Relaxed structures from a DFT study of Ba on Al's site in AlF3 (R-3c)

They can include metastable forms and reference structures, such as a clean host or a free molecule. Learned potentials proposed many of the starting structures, and made any amorphous part.

A periodic cell (Al15BaF48, net moment 1 μB), relaxed in HSE06:
64
Lattice="-4.884 -8.4593 0 -9.768 0 0 -4.884 -2.8198 -8.323" pbc="T T T"
Ba -14.47 -2.848 -7.879
F -11.083 -8.174 -7.361
F -6.906 -5.529 -7.356
F -11.388 -3.288 -7.391
F -14.365 -9.944 -7.258
F -8.789 -9.319 -7.259
F -16.078 -8.027 -7.279
F -13.563 -7.485 -7.298
F -8.743 -7.104 -7.189
F -11.571 -5.809 -7.184
F -9.031 -4.025 -7.19
F -6.922 -2.971 -7.185
F -13.624 -4.773 -7.048
Al -14.656 -8.471 -6.277
Al -9.739 -8.259 -6.171
Al -12.085 -4.413 -6.151
Al -7.492 -4.251 -6.202
F -10.741 -9.569 -5.36
F -13.239 -8.893 -5.264
F -14.97 -7.031 -5.256
F -5.873 -4.558 -5.296
F -12.677 -2.837 -5.347
F -15.735 -9.473 -5.245
F -8.312 -5.412 -5.154
F -10.291 -6.968 -5.144
F -10.654 -4.493 -5.145
F -8.389 -8.682 -5.045
F -7.841 -2.925 -5.015
F -13.028 -5.345 -4.943
Al -12.197 -9.864 -4.194
Al -4.894 -5.653 -4.165
Al -12.208 -1.423 -4.176
Al -9.727 -5.625 -4.08
F -11.679 -8.357 -3.366
F -6.407 -6.004 -3.276
F -11.151 -2.574 -3.287
F -6.272 -2.415 -3.162
F -3.84 -1.828 -3.168
F -6.909 -8.518 -3.077
F -8.802 -6.773 -3.09
F -13.667 -6.698 -3.084
F -11.179 -5.873 -3.088
F -9.229 -4.246 -3.084
F -4.538 -4.241 -3.139
F -8.716 -1.717 -3.086
Al -12.15 -7.035 -2.156
Al -7.333 -7.062 -2.089
Al -9.748 -2.838 -2.121
Al -4.885 -2.826 -2.112
F -12.928 -8.293 -1.314
F -5.869 -7.126 -1.177
F -10.429 -1.532 -1.2
F -10.701 -7.37 -1.095
F -7.791 -5.602 -1.102
F -10.766 -3.94 -1.095
F -5.907 -3.876 -1.087
F -3.452 -3.175 -1.096
F -5.292 -1.41 -1.104
F -8.325 -8.128 -0.991
F -12.605 -5.642 -1.029
F -8.331 -3.13 -0.995
Al -7.29 -4.264 -0.029
Al -2.428 -4.179 -0.031
Al -4.928 -0.044 -0.019

A periodic cell (Al15BaF48, charge +2, net moment 1 μB), relaxed in HSE06 with forces of up to 0.14 eV/Å left:
64
Lattice="-4.884 -8.4593 0 -9.768 0 0 -4.884 -2.8198 -8.323" pbc="T T T"
F -7.389 -3.324 -7.505
Ba -5.063 -2.76 -7.499
F -11.066 -8.073 -7.361
F -16.044 -8.042 -7.36
F -14.337 -9.936 -7.311
F -13.559 -7.451 -7.328
F -6.803 -5.599 -7.251
F -13.266 -4.677 -7.257
F -8.729 -9.309 -7.192
F -8.732 -6.986 -7.194
F -11.694 -5.712 -7.187
F -9.026 -4.1 -7.156
F -11.265 -3.224 -7.239
Al -14.648 -8.455 -6.298
Al -9.622 -8.195 -6.209
Al -7.412 -4.467 -6.044
Al -12.047 -4.221 -5.968
F -10.704 -9.529 -5.389
F -15.733 -9.442 -5.258
F -13.201 -8.902 -5.324
F -14.953 -7.001 -5.27
F -5.773 -4.534 -5.323
F -12.721 -2.752 -5.274
F -10.333 -6.956 -5.171
F -7.637 -2.943 -5.189
F -8.311 -5.499 -5.051
F -10.599 -4.483 -5.096
F -8.365 -8.576 -4.971
F -13.058 -5.275 -4.958
Al -12.13 -9.847 -4.256
Al -7.312 -9.778 -4.132
Al -4.886 -5.667 -4.12
Al -9.786 -5.704 -4.014
F -11.79 -8.375 -3.272
F -6.42 -5.976 -3.262
F -8.653 -1.849 -3.277
F -11.118 -2.477 -3.236
F -6.217 -2.393 -3.204
F -8.855 -6.837 -3.07
F -11.265 -5.91 -3.076
F -9.273 -4.315 -3.053
F -4.516 -4.251 -3.106
F -3.813 -1.774 -3.112
F -6.841 -8.479 -3.031
F -13.771 -6.783 -3.046
Al -12.292 -7.031 -2.16
Al -9.67 -2.823 -2.192
Al -7.355 -7.061 -2.094
Al -4.872 -2.805 -2.1
F -9.908 -1.183 -1.377
F -13.163 -8.506 -1.169
F -8.499 -8.111 -1.082
F -12.672 -5.613 -1.07
F -7.874 -5.631 -1.143
F -5.911 -3.867 -1.081
F -10.778 -3.687 -1.063
F -8.296 -3.153 -1.059
F -3.448 -3.112 -1.055
F -11.003 -7.427 -1.022
F -6.009 -7.192 -1.034
F -5.366 -1.421 -1.033
Al -9.919 -8.43 -0.078
Al -7.319 -4.345 -0.12
Al -2.436 -4.182 -0.043

A periodic cell (Al15BaF48, net moment 1 μB), relaxed in DD-RSH-CAM with forces of up to 0.14 eV/Å left:
64
Lattice="-4.884 -8.4593 0 -9.768 0 0 -4.884 -2.8198 -8.323" pbc="T T T"
Ba -4.807 -2.788 -7.886
F -10.955 -8.188 -7.375
F -7.055 -5.534 -7.382
F -11.332 -3.359 -7.422
F -14.492 -9.933 -7.262
F -8.544 -9.176 -7.257
F -15.965 -7.89 -7.311
F -13.453 -7.61 -7.276
F -9.027 -3.954 -7.15
F -8.655 -7.329 -7.13
F -11.576 -5.888 -7.133
F -13.507 -4.672 -7.087
F -6.979 -2.964 -7.105
Al -14.639 -8.471 -6.275
Al -12.1 -4.428 -6.182
Al -7.522 -4.25 -6.176
Al -9.828 -8.268 -6.043
F -10.83 -9.541 -5.366
F -12.582 -2.786 -5.389
F -15.835 -9.316 -5.266
F -13.315 -9.04 -5.25
F -14.813 -7.028 -5.275
F -5.92 -4.648 -5.347
F -8.384 -5.372 -5.163
F -10.265 -6.95 -5.105
F -10.707 -4.541 -5.143
F -8.544 -8.815 -4.994
F -13.081 -5.205 -4.905
F -7.758 -2.976 -4.924
Al -14.66 -5.648 -4.185
Al -12.205 -1.451 -4.178
Al -7.342 -1.429 -4.158
Al -9.755 -5.579 -4.066
F -11.788 -8.343 -3.404
F -6.397 -6.102 -3.372
F -11.055 -2.496 -3.356
F -3.749 -1.995 -3.151
F -7.067 -8.535 -3.096
F -8.793 -6.677 -3.093
F -13.634 -6.599 -3.072
F -11.159 -5.918 -3.085
F -4.717 -4.253 -3.127
F -9.289 -4.218 -3.093
F -6.207 -2.287 -3.134
F -8.648 -1.766 -3.036
Al -12.156 -7.039 -2.171
Al -7.353 -7.047 -2.131
Al -9.738 -2.813 -2.119
Al -4.883 -2.839 -2.102
F -12.982 -8.207 -1.314
F -5.921 -7.201 -1.288
F -10.802 -3.881 -1.159
F -10.37 -1.548 -1.232
F -10.735 -7.472 -1.139
F -7.677 -5.573 -1.129
F -5.954 -3.775 -1.062
F -3.521 -3.322 -1.064
F -5.135 -1.419 -1.098
F -8.361 -8.015 -0.964
F -12.484 -5.648 -1.013
F -8.381 -3.215 -0.968
Al -12.123 -4.169 -0.079
Al -7.279 -4.258 -0.021
Al -4.928 -0.043 -0.018

A periodic cell (Al15BaF48, charge -1), relaxed in DD-RSH-CAM:
64
Lattice="-4.884 -8.4593 0 -9.768 0 0 -4.884 -2.8198 -8.323" pbc="T T T"
Al -14.585 -11.255 -8.32
Al -17.086 -7.123 -8.319
Al -12.258 -7.022 -8.32
F -11.116 -8.043 -7.362
F -7.006 -5.622 -7.362
F -11.156 -3.28 -7.364
F -14.382 -9.884 -7.234
F -16.003 -7.987 -7.234
F -13.551 -7.533 -7.24
F -8.67 -7.398 -7.197
F -11.823 -5.718 -7.195
F -8.787 -3.827 -7.196
F -9.136 -9.732 -7.025
F -13.611 -4.15 -7.016
F -6.536 -3.059 -7.014
Al -14.643 -8.467 -6.223
Al -9.764 -8.436 -6.194
Al -7.343 -4.256 -6.191
Al -12.171 -4.25 -6.192
F -10.891 -9.48 -5.274
F -5.874 -4.711 -5.274
F -12.511 -2.748 -5.281
F -15.781 -9.317 -5.187
F -13.333 -9.027 -5.192
F -14.808 -7.051 -5.193
F -10.189 -7.02 -5.232
F -8.355 -5.335 -5.232
F -10.731 -4.59 -5.233
F -8.457 -8.771 -4.948
F -13.112 -5.209 -4.94
F -7.708 -2.959 -4.942
Al -9.759 -5.649 -4.226
Al -7.319 -9.861 -4.145
Al -14.627 -5.654 -4.143
Al -7.331 -1.427 -4.143
F -11.781 -8.313 -3.423
F -6.44 -6.069 -3.426
F -11.056 -2.57 -3.431
F -8.808 -6.711 -3.174
F -11.154 -5.94 -3.175
F -9.314 -4.294 -3.174
F -4.712 -4.265 -3.069
F -6.202 -2.253 -3.071
F -3.715 -1.969 -3.076
F -6.96 -8.481 -2.981
F -13.611 -6.657 -2.981
F -8.71 -1.805 -2.981
Al -11.998 -7.063 -2.145
Al -7.411 -6.879 -2.146
Al -9.869 -3.001 -2.148
Al -4.875 -2.827 -2.055
F -12.465 -8.411 -1.253
F -6.008 -6.61 -1.256
F -10.815 -1.924 -1.265
F -10.475 -7.328 -1.179
F -7.941 -5.425 -1.183
F -10.854 -4.189 -1.177
F -6.054 -3.685 -1.052
F -3.538 -3.417 -1.055
F -5.028 -1.373 -1.057
F -8.202 -7.941 -0.921
F -12.526 -5.845 -0.923
F -8.551 -3.148 -0.923
Ba -14.648 -8.476 -0.42

A periodic cell (Al15BaF48, net moment 1 μB), relaxed in DD-RSH-CAM:
64
Lattice="-4.884 -8.4593 0 -9.768 0 0 -4.884 -2.8198 -8.323" pbc="T T T"
Al -14.664 -11.262 -8.289
Al -12.243 -7.053 -8.303
Al -7.347 -7.019 -8.303
F -6.987 -5.564 -7.391
F -11.229 -3.289 -7.354
F -14.496 -9.854 -7.263
F -11.112 -8.048 -7.344
F -16.033 -7.945 -7.274
F -6.355 -3.087 -7.26
F -13.564 -7.555 -7.247
F -8.684 -7.384 -7.219
F -11.841 -5.743 -7.151
F -8.742 -3.733 -7.241
F -13.644 -4.191 -6.977
F -9.243 -9.734 -6.909
Al -7.242 -4.134 -6.317
Al -14.69 -8.433 -6.224
Al -9.784 -8.355 -6.156
Al -12.2 -4.28 -6.14
F -10.152 -6.889 -5.263
F -8.276 -5.195 -5.292
F -5.866 -4.626 -5.28
F -12.536 -2.748 -5.265
F -15.815 -9.298 -5.188
F -13.374 -8.949 -5.16
F -14.868 -6.998 -5.207
F -10.706 -4.501 -5.247
F -10.937 -9.238 -5.108
F -7.634 -2.827 -5.119
F -8.469 -8.702 -4.954
F -13.102 -5.234 -4.899
Al -9.648 -5.52 -4.295
Al -4.917 -5.595 -4.172
Al -12.263 -9.86 -4.144
Al -7.368 -9.833 -4.148
F -6.39 -6.046 -3.318
F -11.135 -2.511 -3.34
F -8.784 -6.613 -3.223
F -11.088 -5.846 -3.236
F -9.308 -4.206 -3.182
F -12.05 -8.345 -3.076
F -4.685 -4.242 -3.08
F -6.227 -2.272 -3.127
F -3.788 -1.925 -3.103
F -7.046 -8.478 -2.999
F -13.652 -6.601 -2.961
F -8.727 -1.817 -3.033
Al -12.048 -6.797 -2.283
Al -7.441 -6.932 -2.144
Al -9.893 -2.926 -2.136
Al -4.9 -2.816 -2.074
F -7.842 -5.453 -1.179
F -10.93 -4.061 -1.199
F -10.543 -1.693 -1.206
F -11.014 -7.542 -1.08
F -6.119 -7.009 -1.137
F -3.55 -3.355 -1.063
F -8.532 -7.838 -1.044
F -12.6 -5.782 -0.968
F -6.03 -3.719 -1.047
F -7.262 -1.55 -1.019
F -5.048 -1.373 -1.047
F -8.568 -3.22 -0.926
Ba -14.105 -8.329 -0.444

A periodic cell (Al15BaF48, charge +1), relaxed in DD-RSH-CAM with forces of up to 0.18 eV/Å left:
64
Lattice="-4.884 -8.4593 0 -9.768 0 0 -4.884 -2.8198 -8.323" pbc="T T T"
Ba -14.334 -3.035 -7.85
F -9.038 -9.667 -7.636
F -14.488 -4.82 -7.408
F -11.372 -3.32 -7.382
F -14.47 -9.91 -7.264
F -11.06 -7.966 -7.298
F -15.996 -7.935 -7.292
F -13.529 -7.538 -7.306
F -7.139 -5.605 -7.309
F -8.683 -7.451 -7.205
F -11.895 -5.638 -7.178
F -6.724 -3.174 -7.198
F -8.999 -3.879 -7.108
Al -14.646 -8.447 -6.268
Al -7.496 -4.271 -6.169
Al -9.795 -8.261 -6.127
Al -11.899 -4.315 -6.039
F -10.819 -9.499 -5.403
F -12.508 -2.803 -5.354
F -13.285 -8.963 -5.263
F -14.848 -7.002 -5.257
F -5.956 -4.656 -5.251
F -15.771 -9.341 -5.227
F -8.457 -8.927 -5.203
F -13.214 -5.071 -5.206
F -10.14 -6.976 -5.072
F -8.309 -5.366 -5.092
F -10.586 -4.575 -5.056
F -7.728 -2.906 -5.044
Al -17.062 -9.863 -4.16
Al -12.205 -9.858 -4.192
Al -4.9 -5.625 -4.171
Al -9.623 -5.65 -3.979
F -11.778 -8.345 -3.359
F -11.071 -2.501 -3.323
F -13.495 -6.506 -3.193
F -6.267 -6.133 -3.189
F -6.192 -2.276 -3.162
F -3.748 -1.927 -3.159
F -7.016 -8.514 -3.078
F -11.072 -5.933 -3.064
F -4.655 -4.218 -3.145
F -8.64 -1.795 -3.085
F -8.68 -6.715 -3.005
F -9.255 -4.243 -3.026
Al -12.12 -7.01 -2.176
Al -9.754 -2.811 -2.136
Al -4.876 -2.809 -2.104
Al -7.24 -7.086 -2.01
F -13.075 -8.111 -1.318
F -10.272 -1.423 -1.282
F -10.746 -7.495 -1.117
F -7.61 -5.593 -1.073
F -10.84 -3.785 -1.094
F -3.54 -3.324 -1.07
F -5.128 -1.398 -1.062
F -5.876 -7.345 -1.034
F -12.466 -5.668 -1.016
F -5.986 -3.704 -1.045
F -8.406 -3.166 -0.969
F -8.311 -8.032 -0.916
Al -12.198 -4.211 -0.032
Al -7.32 -4.219 -0.029
Al -4.878 -0.009 -0.019

A periodic cell (Al15BaF48, charge +3), relaxed in DD-RSH-CAM with forces of up to 0.24 eV/Å left:
64
Lattice="-4.884 -8.4593 0 -9.768 0 0 -4.884 -2.8198 -8.323" pbc="T T T"
Ba -9.711 -10.381 -8.276
Al -12.152 -7.123 -8.282
Al -7.322 -7.012 -8.297
F -11.337 -3.257 -7.452
F -7.054 -5.531 -7.427
F -14.566 -9.895 -7.268
F -10.956 -8.163 -7.264
F -15.995 -7.914 -7.289
F -13.47 -7.724 -7.341
F -12.057 -5.684 -7.253
F -6.496 -3.067 -7.27
F -8.665 -7.563 -7.158
F -8.826 -3.745 -7.239
F -13.72 -3.682 -7.019
F -9.141 -9.921 -6.594
Al -7.381 -4.185 -6.287
Al -14.665 -8.47 -6.231
Al -12.27 -4.176 -6.229
Al -9.78 -8.192 -5.92
F -8.4 -5.322 -5.364
F -10.775 -4.45 -5.36
F -14.794 -7.003 -5.26
F -5.978 -4.693 -5.315
F -13.327 -9.003 -5.21
F -10.415 -6.831 -5.2
F -12.442 -2.704 -5.184
F -15.804 -9.256 -5.11
F -10.861 -9.304 -5.094
F -13.208 -5.101 -5.059
F -7.629 -2.875 -5.1
F -8.465 -8.654 -4.899
Al -9.803 -5.455 -4.367
Al -4.931 -5.588 -4.229
Al -7.376 -1.422 -4.138
Al -2.432 -1.395 -4.068
F -9.262 -4.195 -3.37
F -6.383 -6.191 -3.282
F -8.941 -6.567 -3.242
F -11.153 -5.671 -3.196
F -12.071 -8.336 -3.127
F -4.806 -4.236 -3.115
F -8.733 -1.871 -3.075
F -3.792 -1.94 -3.104
F -13.591 -6.48 -3.043
F -11.076 -2.334 -3.022
F -6.296 -2.257 -3.034
F -7.11 -8.496 -2.935
Al -7.614 -6.979 -2.299
Al -12.034 -6.801 -2.332
Al -9.707 -3.06 -2.224
Al -4.915 -2.822 -2.067
F -5.31 -7.83 -1.712
F -10.947 -7.51 -1.173
F -8.406 -3.651 -1.171
F -8.492 -7.86 -1.052
F -10.839 -3.81 -1.118
F -3.549 -3.425 -1.072
F -7.182 -5.887 -1.007
F -5.124 -1.397 -1.047
F -12.587 -5.817 -0.936
F -5.953 -3.748 -0.944
F -8.162 -1.205 -0.929
F -9.439 -1.566 -0.836
Al -9.847 -8.456 -0.004

A periodic cell (Al15BaF48, charge +3), relaxed in DD-RSH-CAM with forces of up to 0.12 eV/Å left:
64
Lattice="-4.884 -8.4593 0 -9.768 0 0 -4.884 -2.8198 -8.323" pbc="T T T"
Al -17.076 -7.048 -8.294
Al -9.877 -2.826 -8.273
Al -12.206 -7.038 -8.228
F -7.095 -5.594 -7.382
F -11.342 -3.247 -7.405
F -10.963 -8.064 -7.293
F -15.955 -7.897 -7.27
F -12.191 -5.582 -7.262
F -6.525 -3.183 -7.317
F -14.567 -9.891 -7.228
F -13.464 -7.698 -7.249
F -8.862 -3.769 -7.207
F -8.638 -7.639 -7.128
F -18.004 -9.871 -6.981
F -13.742 -3.358 -6.89
Al -7.401 -4.218 -6.286
Al -14.666 -8.472 -6.184
Al -12.355 -4.085 -6.195
Al -9.761 -8.251 -5.94
F -10.837 -4.523 -5.421
F -10.815 -9.469 -5.314
F -8.443 -5.332 -5.328
F -6.034 -4.741 -5.261
F -13.322 -9.044 -5.179
F -14.796 -7.025 -5.165
F -10.414 -6.909 -5.193
F -15.842 -9.221 -5.08
F -7.636 -2.908 -5.104
F -13.279 -5.082 -5.049
F -12.363 -2.747 -4.992
F -8.519 -8.723 -4.84
Al -9.883 -5.466 -4.39
Al -4.961 -5.576 -4.189
Al -7.307 -1.46 -4.179
Al -2.434 -1.355 -3.994
F -9.396 -4.196 -3.356
F -11.948 -8.314 -3.242
F -9.043 -6.563 -3.235
F -11.248 -5.694 -3.246
F -6.386 -6.191 -3.148
F -4.798 -4.255 -3.057
F -6.164 -2.221 -3.109
F -8.561 -1.984 -3.011
F -3.709 -1.953 -2.967
F -13.638 -6.525 -2.923
F -10.972 -2.128 -2.918
F -14.532 -8.398 -2.829
F -7.161 -8.426 -2.842
Al -7.74 -6.919 -2.277
Al -12.025 -6.836 -2.306
Al -9.694 -3.032 -2.186
Al -4.907 -2.819 -2.02
F -10.957 -7.547 -1.156
F -10.883 -3.776 -1.134
F -8.47 -3.629 -1.106
F -8.524 -7.836 -1
F -7.348 -5.804 -0.997
F -6.036 -3.701 -0.951
F -3.615 -3.461 -0.982
F -5.143 -1.395 -1.012
F -12.517 -5.781 -0.942
F -8.22 -1.074 -0.827
F -9.47 -1.52 -0.724
Ba -5.268 -7.389 -0.332

A periodic cell (Al15BaF48, charge +2, net moment 1 μB), relaxed in DD-RSH-CAM with forces of up to 0.26 eV/Å left:
64
Lattice="-4.884 -8.4593 0 -9.768 0 0 -4.884 -2.8198 -8.323" pbc="T T T"
F -7.473 -3.255 -7.489
F -10.958 -8.141 -7.403
F -11.273 -3.34 -7.431
F -14.466 -9.957 -7.31
F -15.986 -7.94 -7.329
F -13.461 -7.631 -7.326
F -6.899 -5.524 -7.282
F -8.807 -9.32 -7.213
F -13.442 -4.578 -7.211
Ba -5.105 -2.822 -7.19
F -8.646 -7.04 -7.141
F -11.558 -5.862 -7.128
F -9.046 -4.042 -7.121
Al -14.636 -8.475 -6.298
Al -9.616 -8.187 -6.2
Al -12.098 -4.424 -6.212
Al -7.461 -4.432 -6.059
F -12.583 -2.82 -5.372
F -10.777 -9.418 -5.323
F -15.776 -9.349 -5.256
F -13.282 -9.024 -5.278
F -14.835 -7.041 -5.257
F -5.872 -4.657 -5.302
F -10.686 -4.482 -5.207
F -7.536 -2.926 -5.166
F -10.228 -6.933 -5.148
F -8.413 -8.7 -4.975
F -8.361 -5.382 -5.034
F -13.101 -5.269 -4.958
Al -12.159 -9.824 -4.195
Al -14.636 -5.685 -4.162
Al -12.189 -1.426 -4.198
Al -9.854 -5.537 -4.101
F -11.907 -8.303 -3.254
F -6.402 -6.135 -3.314
F -11.287 -5.82 -3.163
F -11.053 -2.374 -3.245
F -6.166 -2.271 -3.183
F -3.745 -1.955 -3.176
F -8.962 -6.645 -3.076
F -4.669 -4.288 -3.122
F -9.395 -4.201 -3.076
F -8.579 -1.84 -3.12
F -7.03 -8.493 -3.017
F -13.744 -6.692 -2.972
Al -7.527 -7.023 -2.259
Al -12.202 -6.887 -2.222
Al -4.854 -2.825 -2.12
Al -9.719 -2.738 -2.062
F -5.791 -7.402 -1.248
F -10.034 -1.283 -1.184
F -8.496 -7.932 -1.073
F -10.974 -7.457 -1.122
F -7.444 -5.719 -1.107
F -10.848 -3.713 -1.07
F -5.935 -3.742 -1.083
F -3.498 -3.235 -1.062
F -5.149 -1.368 -1.111
F -13.049 -8.398 -1.017
F -12.568 -5.635 -1.028
F -8.36 -3.306 -0.995
Al -9.925 -8.42 -0.106
Al -7.227 -4.255 0.001
Al -2.42 -4.159 -0.016

A periodic cell (Al15BaF48, charge +3), relaxed in HSE06 with forces of up to 0.16 eV/Å left:
64
Lattice="-4.884 -8.4593 0 -9.768 0 0 -4.884 -2.8198 -8.323" pbc="T T T"
Al -17.07 -7.065 -8.274
Al -9.882 -2.819 -8.274
Al -12.182 -7.046 -8.192
F -6.887 -5.594 -7.386
F -11.433 -3.053 -7.359
F -6.567 -3.08 -7.426
F -11.069 -8.201 -7.252
F -12.062 -5.503 -7.295
F -8.91 -3.918 -7.279
F -14.366 -9.915 -7.206
F -16.056 -8.09 -7.241
F -13.577 -7.515 -7.247
F -8.715 -7.495 -7.211
F -8.816 -9.87 -6.858
F -13.917 -3.343 -6.739
Al -7.382 -4.178 -6.355
Al -14.66 -8.479 -6.168
Al -12.266 -4.069 -6.154
Al -9.657 -8.421 -5.991
F -10.713 -4.438 -5.418
F -10.373 -6.976 -5.295
F -8.323 -5.401 -5.343
F -5.978 -4.546 -5.265
F -10.726 -9.54 -5.151
F -13.21 -8.86 -5.175
F -15.003 -7.003 -5.179
F -13.27 -5.164 -5.17
F -7.769 -2.85 -5.194
F -15.69 -9.404 -5.02
F -12.45 -2.784 -4.928
F -8.323 -8.6 -4.845
Al -9.813 -5.547 -4.448
Al -4.991 -5.541 -4.227
Al -7.312 -1.462 -4.171
Al -2.405 -1.351 -3.955
F -11.273 -5.651 -3.33
F -9.253 -4.312 -3.32
F -9.126 -6.726 -3.245
F -11.829 -8.365 -3.134
F -6.437 -6.069 -3.112
F -4.63 -4.237 -3.079
F -6.304 -2.427 -3.069
F -8.688 -1.933 -3.061
F -13.629 -6.543 -3.04
F -3.832 -1.761 -2.971
F -14.324 -8.359 -2.832
F -6.97 -8.409 -2.805
F -11.092 -2.297 -2.827
Al -7.782 -6.959 -2.287
Al -11.977 -6.823 -2.323
Al -9.683 -3.11 -2.185
Al -4.912 -2.81 -2.008
F -10.86 -7.376 -1.105
F -10.77 -3.99 -1.092
F -8.343 -3.486 -1.116
F -8.49 -8.001 -1.039
F -12.645 -5.79 -0.997
F -7.544 -5.813 -0.979
F -3.485 -3.301 -1.02
F -5.377 -1.404 -0.993
F -5.895 -3.892 -0.91
F -9.601 -1.48 -0.657
F -8.301 -1.004 -0.742
Ba -5.304 -7.234 -0.554

A periodic cell (Al15BaF48, charge +2, net moment 3 μB), relaxed in HSE06 with forces of up to 0.11 eV/Å left:
64
Lattice="-4.884 -8.4593 0 -9.768 0 0 -4.884 -2.8198 -8.323" pbc="T T T"
Al -12.053 -6.973 -8.242
F -7.401 -3.324 -7.546
F -14.308 -9.942 -7.356
F -16.01 -8.042 -7.375
Ba -5.096 -2.705 -7.355
F -10.996 -8.157 -7.332
F -13.487 -7.488 -7.331
F -11.286 -3.227 -7.331
F -8.713 -6.984 -7.171
F -6.829 -5.597 -7.242
F -13.469 -4.563 -7.214
F -9.04 -4.093 -7.182
F -8.671 -9.302 -7.134
F -11.45 -5.75 -7.131
Al -14.62 -8.48 -6.318
Al -9.577 -8.181 -6.161
Al -12.119 -4.366 -6.169
Al -7.458 -4.454 -6.061
F -15.701 -9.486 -5.283
F -10.668 -9.506 -5.303
F -13.189 -8.921 -5.315
F -14.961 -7.043 -5.289
F -5.836 -4.553 -5.302
F -12.688 -2.815 -5.311
F -7.642 -2.915 -5.209
F -10.334 -6.972 -5.133
F -8.391 -5.447 -5.054
F -10.698 -4.435 -5.117
F -13.074 -5.363 -4.987
F -8.314 -8.57 -4.926
Al -12.124 -9.847 -4.225
Al -14.65 -5.684 -4.178
Al -12.166 -1.436 -4.196
Al -9.905 -5.616 -4.059
F -6.479 -6.047 -3.348
F -11.832 -8.375 -3.237
F -11.081 -2.485 -3.203
F -6.22 -2.421 -3.197
F -8.635 -1.849 -3.222
F -3.79 -1.826 -3.154
F -8.969 -6.761 -3.074
F -11.345 -5.874 -3.083
F -4.543 -4.291 -3.124
F -6.811 -8.548 -3.035
F -13.831 -6.785 -3.02
F -9.3 -4.31 -3.024
Al -7.472 -7.131 -2.304
Al -12.326 -7.019 -2.142
Al -9.645 -2.815 -2.134
Al -4.847 -2.832 -2.121
F -9.934 -1.133 -1.321
F -13.237 -8.368 -1.105
F -8.487 -8.09 -1.149
F -10.967 -7.394 -1.068
F -6.124 -6.94 -1.079
F -7.606 -5.717 -1.052
F -5.853 -3.884 -1.07
F -3.424 -3.122 -1.07
F -5.325 -1.415 -1.097
F -12.687 -5.607 -1.044
F -10.753 -3.667 -1.02
F -8.249 -3.216 -1.033
Al -9.938 -8.439 -0.106
Al -2.429 -4.179 -0.029

A periodic cell (Al15BaF48, charge +2, net moment 1 μB), relaxed in DD-RSH-CAM with forces of up to 0.20 eV/Å left:
64
Lattice="-4.884 -8.4593 0 -9.768 0 0 -4.884 -2.8198 -8.323" pbc="T T T"
Ba -5.136 -2.943 -7.684
F -11.028 -7.995 -7.424
F -14.446 -9.887 -7.34
F -15.971 -7.906 -7.319
F -13.473 -7.565 -7.309
F -6.901 -5.507 -7.299
F -11.208 -3.221 -7.253
F -8.899 -9.43 -7.179
F -11.62 -5.786 -7.189
F -13.135 -4.626 -7.167
F -7.501 -3.194 -7.231
F -8.643 -7.13 -7.143
F -9.081 -4.109 -7.117
Al -14.64 -8.44 -6.277
Al -9.665 -8.27 -6.211
Al -7.34 -4.413 -5.986
Al -12.075 -4.103 -5.934
F -10.833 -9.457 -5.391
F -5.735 -4.601 -5.354
F -15.801 -9.31 -5.268
F -13.3 -9.058 -5.297
F -12.69 -2.66 -5.285
F -14.759 -6.987 -5.246
F -10.248 -6.952 -5.195
F -10.623 -4.527 -5.169
F -8.296 -5.454 -5.1
F -8.462 -8.683 -4.955
F -13.045 -5.129 -4.864
F -7.549 -3.021 -4.946
Al -12.168 -9.838 -4.205
Al -7.322 -9.779 -4.138
Al -9.722 -5.663 -4.094
Al -14.619 -5.639 -4.118
F -11.076 -2.48 -3.386
F -11.907 -8.262 -3.328
F -6.379 -6.052 -3.348
F -6.927 -8.492 -3.05
F -8.811 -6.765 -3.116
F -11.164 -5.847 -3.132
F -9.301 -4.272 -3.123
F -4.675 -4.214 -3.103
F -6.145 -2.168 -3.132
F -3.72 -1.871 -3.051
F -8.604 -1.84 -3.132
F -13.703 -6.641 -2.974
Al -7.342 -7.061 -2.156
Al -12.172 -6.874 -2.248
Al -9.766 -2.847 -2.185
Al -4.875 -2.78 -2.079
F -10.172 -1.455 -1.343
F -12.931 -8.783 -1.18
F -5.988 -7.201 -1.163
F -7.803 -5.637 -1.224
F -10.896 -3.813 -1.159
F -11.021 -7.508 -1.111
F -6.031 -3.741 -1.117
F -8.483 -8.016 -1.048
F -12.563 -5.669 -1.017
F -8.434 -3.265 -0.998
F -3.552 -3.256 -1.014
F -5.229 -1.389 -0.99
Al -7.355 -4.386 -0.173
Al -9.904 -8.372 -0.099
Al -2.432 -4.174 -0.012
